Calculations on ZrScN2 (P4/mmm) (1 + 1 superlattice) with PBEsol (remark: doubtful) yield a bulk resistivity at room temperature of 9.9 μΩ cm.
Calculations on AlBPSb (P3m1, no. 156) with LDA yield an average volume per atom of 19.1 Å3/atom.
With GFN1-xTB (tight binding), we obtain for Pt (Fm-3m) (+3% biaxial strain in the (001) plane) a ΔE vs. the undeformed cell of -4.047 meV/atom and an average in-plane stress (tensile positive) of -0.038 GPa.
Calculations on GeSi (P-6m2, no. 187) (+2.4% equibiaxial strain in (0001)) with Tersoff (force field) yield a ΔE vs. the undeformed cell of 14.70 meV/atom and an average in-plane stress (tensile positive) of 4.443 GPa.
Calculations on hcp Re (P63/mmc) (at 8 GPa) with PBEsol yield a ΔV/V0 of -1.892 %.
With CHGNet 0.3.0 (machine-learned potential), we obtain for LuNi2B2C (I4/mmm) an average volume per atom of 10.4 Å3/atom.
Calculations on Zr2N2S (P-3m1) (+3% biaxial strain in the (0001) plane) with PBEsol yield a C33 of 231.6 GPa, a C44 of 98.34 GPa, a ΔE vs. the undeformed cell of 25.63 meV/atom, an average in-plane stress (tensile positive) of 9.164 GPa, a Poisson's ratio νH in the Hill approximation of 0.266 and a longitudinal wave velocity of the polycrystalline aggregate of 6.687 km/s.
Measurements on PdCu (Pm-3m) at ambient pressure find a volume of 13.34 Å³/atom (diffraction). With PBE, we obtain for B2 PdCu (Pm-3m) (at 5 GPa) an average volume per atom of 13.3 Å3/atom.
Calculations on TaC2 (P6/mmm) with PBEsol yield a DOS near EF (about ±0.2 eV) of 0.450 states/eV per atom, an average Fermi velocity of 7.782 10⁵ m/s, a ħω_p (directional average) of 10.27 eV, a basal-plane Drude plasma energy ħω_p of 10.28 eV, a Drude plasma frequency for light polarized along c of 10.26 eV and a direction-averaged ρλ of 4.271 10⁻¹⁶ Ω m².
In experiments on MgO2Zn (alloy, P63mc), the band gap is 4.5 eV (film). Calculations on MgO2Zn (P-4m2, no. 115) (-1% equibiaxial strain in (100)) with PBE0@PBE yield a theoretical band gap of 4.49 eV.
In experiments on HgNa2O2 (I4/mmm), the volume is 15.58 Å³/atom (diffraction). Calculations on HgNa2O2 (I4/mmm, no. 139) with SevenNet-0 (machine-learned potential) yield an average volume per atom of 16.2 Å3/atom.
With PET-OMAD-S (machine-learned potential), we obtain for B20 GaPd (remark: without LO-TO splitting) a highest optical phonon frequency at Γ of 229 1/cm.
Measurements on GaP (F-43m) find a band gap of 2.24 eV (sphalerite, 298 K). Calculations on cubic gallium phosphide with HSE06@PBE yield a theoretical band gap of 2.26 eV.
With WC, we obtain for vacancy-ordered double perovskite rubidium hexachlorozirconate (Fm-3m, no. 225) (with the lattice vectors of Rb2TiCl6) a hole effective mass (harmonic mean over directions) of 1.661 m_e.
With PBE, we obtain for SnSi3 (P3m1) a ΔEf of 0.16 eV per atom.
Calculations on A15 trimolybdenum silicide (Pm-3n, no. 223) with PBE (remark: doubtful) yield a DOS near EF (about ±0.2 eV) of 0.410 states/eV per atom.